Compound  Space group  Case  Functional  Result  expt.
orthorhombic KBaLaSiO5  Ima2, orthorhombic  -  r²SCAN+U ΔSCF, scaled to measurement  estimated energy of Ce³⁺'s lowest 4f-5d absorption 2.96 eV  -
tetragonal LaNi2Si2  I4/mmm, tetragonal  (1 0 3)-oriented surface, spin-unpolarized  r²SCAN  work function 3.6 eV  -
tetragonal YZrSb  I4/mmm, tetragonal  -  r²SCAN  density 6.57 g/cm³; energy above competing phases 15 meV/atom; cohesive energy 5.06 eV/atom; states at Fermi level 0.92 per eV per atom  -
tetragonal CdSb2  I4122, tetragonal  (1 0 0)-oriented surface  r²SCAN+rVV10  surface energy 0.5 J/m2  -
triclinic Mn39Fe15GeB  P1, triclinic  -  r²SCAN  formation energy 0.1 eV/atom  -
Ge3SiO8  Cmmm  interstitial Cu  r²SCAN, against HSE06's band edges  defect's deepest level, from the nearer band edge 1.98 eV  -
orthorhombic Sr2PdO3  Immm, orthorhombic  -  r²SCAN  bulk modulus 110 GPa  -
monoclinic AlRh2S4  C2/m, monoclinic  -  r²SCAN+rVV10  magnetic moment 0.0 μB/atom  -
NiPt2Te2  R-3m  -  r²SCAN  density 12.29 g/cm³; energy above competing phases 103 meV/atom; cohesive energy 4.33 eV/atom; states at Fermi level 0.43 per eV per atom  -
rhombohedral BaYHf2N4  R-3m, rhombohedral  -  r²SCAN  magnetic moment 0.0 μB/atom  -
NiBi  Cmcm  -  GGA-PBEsol  bulk modulus 104 GPa  -
cubic LiZr3Zn2N  Fd-3m, cubic  -  a learned potential, on slabs that it relaxed and DFT didn't  mean surface energy of the equilibrium shape, from slabs that a learned potential relaxed and DFT didn't 1.71 J/m²; share of the equilibrium shape on its main form of face, from slabs that a learned potential relaxed and DFT didn't 64 %; flatness of the equilibrium shape, from slabs that a learned potential relaxed and DFT didn't 1; elongation of the equilibrium shape, from slabs that a learned potential relaxed and DFT didn't 1; sphericity of the equilibrium shape, from slabs that a learned potential relaxed and DFT didn't 0.94  -
orthorhombic CdSeS  Pmn21, orthorhombic  -  r²SCAN  magnetic moment 0.0 μB/atom  -
RbVN2  I-42d  -  r²SCAN+rVV10  calculated band gap 0.9 eV  -
triclinic mercury(II) molybdate  P-1, triclinic  -  r²SCAN+U  shear modulus 28 GPa; Young's modulus 74 GPa  -
monoclinic Sr3GaSb3  P21/c, monoclinic  -  r²SCAN+rVV10  volume 34 Å³/atom  volume 33.64 Å³/atom (diffraction)